How well do first-principles methods describe KMnF3 (I4/mcm)?

Lattice constant c
- calculated, r²SCAN: 8.396 Å
- measured: 8.38 Å (140 K, high-resolution time-of-flight neutron powder diffraction)
- measured: 8.376 Å (tetragonal, below Tc1, 95 K)

Néel temperature
- calculated, r2SCAN+U fit to orders, Monte Carlo: 80 K
- calculated, r2SCAN+U: 81 K
- measured: 86.6 K (by photopyroelectric calorimetry, on a single crystal)

Lattice constant a
- calculated, r²SCAN: 5.873 Å
- measured: 5.899 Å (140 K, high-resolution time-of-flight neutron powder diffraction)
- measured: 5.885 Å (tetragonal, below Tc1, 95 K)